DFT (LDA) run on Ag₃CuCl₄ in R-3m finished: mean atomic volume = 18.3 Å^3/atom
DFT-PBEsol run on TiZrO₄ in R-3m, at 10 GPa finished: mean atomic volume = 9.6 Å^3/atom
DFT-PBEsol run on Pt2Ru2GeSi3 in Pm, -3% biaxial strain in the (001) plane finished: mean atomic volume = 14.0 Å^3/atom
DFT-r2SCAN run on Hg2SSe in P-4m2 finished: mean atomic volume = 28.0 Å^3/atom
PBE+D3(BJ) run on In₂B₄Sb₃P₃ in Amm2 finished: mean atomic volume = 20.1 Å^3/atom
rev-vdW-DF2 run on CdSe in Cmcm finished: mean atomic volume = 25.2 Å^3/atom; vs experimental value: CdSe (P63mc): volume = 28.05 Å³/atom (diffraction)
DFT-r2SCAN run on LaSc₂S₄Br in P4/mmm finished: mean atomic volume = 29.5 Å^3/atom
PET-OMat-S (machine-learned potential) run on TiVO₄ in Pc, +0.75% (001) biaxial strain finished: mean atomic volume = 10.7 Å^3/atom
DFT-PBEsol run on YSi2 in P6/mmm, +3% biaxial strain in the (0001) plane finished: mean atomic volume = 19.3 Å^3/atom; vs experimental value: unstrained YSi2 (P6/mmm): volume = 17.53 Å³/atom (diffraction)
PET-OMat-S (machine-learned potential) run on berthierite (FeSb2S4) in Pnma finished: mean atomic volume = 20.4 Å^3/atom; vs experimental value: volume = 21.77 Å³/atom (diffraction)
MACE-MPA-0 (machine-learned potential) run on Ni₃Al in Fm-3m finished: mean atomic volume = 11.3 Å^3/atom
DFT-PBE run on Cu₂MgHfSe₄ in P-3m1 finished: mean atomic volume = 24.8 Å^3/atom